DFT results

rock-salt BaO (Fm-3m), +2.4% biaxial strain in the (001) plane, other dimensions held; DFT (LDA) (remark: without LO-TO splitting); top zone-centre optical mode 127 cm⁻¹ [measured: unstrained BaO (Fm-3m): highest zone-centre phonon 146 cm⁻¹ (infrared TO mode)]
RaCd2P2 (P-3m1); DFT-PBEsol (remark: without LO-TO splitting); top zone-centre optical mode 258 cm⁻¹
wurtzite InSb (P63mc), +1.5% uniaxial strain along [0001]; DFT-PBEsol (remark: without LO-TO splitting); top zone-centre optical mode 174 cm⁻¹ [measured: unstrained InSb (F-43m): highest zone-centre phonon 179.5 cm⁻¹ (300 K, THz-TDS and far-FTIR reflectivity)]
CaCu2P2 (I4/mmm); DFT-PBEsol (remark: without LO-TO splitting); top zone-centre optical mode 377 cm⁻¹
GeBiTe$_{2}$Se (C2); BEEF-vdW (remark: without LO-TO splitting); top zone-centre optical mode 283 cm⁻¹
Pb3O4 (Pbam), +4.5% uniaxial strain along [010]; DFT-r2SCAN (remark: without LO-TO splitting); top zone-centre optical mode 503 cm⁻¹ [measured: unstrained Pb3O4 (minium, P42/mbc): highest zone-centre phonon 548 cm⁻¹ (powder, 295 K, micro-Raman)]
NbW2S4Te2 (Cm); r2SCAN+D3(BJ) (remark: without LO-TO splitting); top zone-centre optical mode 396 cm⁻¹
BaZn$_{2}$Sn (R-3m); SevenNet-0 (machine-learned potential) (remark: without LO-TO splitting); top zone-centre optical mode 113 cm⁻¹
V$_{2}$C (R-3m); DFT-HSE06 (remark: without LO-TO splitting); top zone-centre optical mode 712 cm⁻¹
Ba2Au (I4/mmm); HISS (remark: without LO-TO splitting); top zone-centre optical mode 98 cm⁻¹
B$_{4}$N$_{3}$P (Pm); DFT-PBEsol (remark: without LO-TO splitting); top zone-centre optical mode 1078 cm⁻¹
Ba$_{2}$AgCu (P4/mmm); PET-MAD-S 1.6 (machine-learned potential) (remark: without LO-TO splitting); top zone-centre optical mode 98 cm⁻¹
BaPt2In2 (I4/mmm), at 3 GPa; MACE-MPA-0 (machine-learned potential) (remark: without LO-TO splitting); top zone-centre optical mode 148 cm⁻¹
CdSn$_{3}$O$_{4}$ (Amm2), -1% equibiaxial strain in (001); r2SCAN+D3(BJ) (remark: without LO-TO splitting); top zone-centre optical mode 558 cm⁻¹
PtCuAl (Ama2); PET-MAD-S 1.6 (machine-learned potential) (remark: without LO-TO splitting); top zone-centre optical mode 301 cm⁻¹
MgSe$_{2}$ (R-3m), +3.6% equibiaxial strain in (0001); PET-OMat-S (machine-learned potential) (remark: without LO-TO splitting); top zone-centre optical mode 264 cm⁻¹
Mg4Sn3GeSb8 (P1); DFT-PBEsol (remark: without LO-TO splitting); top zone-centre optical mode 258 cm⁻¹
Cu$_{3}$ZnAl$_{2}$ (P4/mmm); DFT-PBEsol (remark: without LO-TO splitting); top zone-centre optical mode 329 cm⁻¹
W2Al (I4/mcm); PET-OMat-S (machine-learned potential) (remark: without LO-TO splitting); top zone-centre optical mode 518 cm⁻¹
Sn2CN4 (Aea2), +2.4% uniaxial strain along [001], other dimensions held; DFT-r2SCAN (remark: without LO-TO splitting); top zone-centre optical mode 2184 cm⁻¹
Al$_{5}$N$_{2}$P$_{3}$ (R3m), in the unit cell of Al$_{5}$N$_{2}$As$_{3}$; DFT-r2SCAN (remark: without LO-TO splitting); top zone-centre optical mode 695 cm⁻¹
GaAlB$_{2}$N$_{4}$ (Amm2), +0.8% equibiaxial strain in (001); DFT-PBEsol (remark: without LO-TO splitting); top zone-centre optical mode 929 cm⁻¹
Ti$_{2}$ZrC (C2/m); DFT-PBEsol (remark: without LO-TO splitting); top zone-centre optical mode 658 cm⁻¹
Hg$_{2}$Zn$_{2}$STe$_{2}$Se (Pm); Stillinger-Weber (force field) (remark: without LO-TO splitting); top zone-centre optical mode 397 cm⁻¹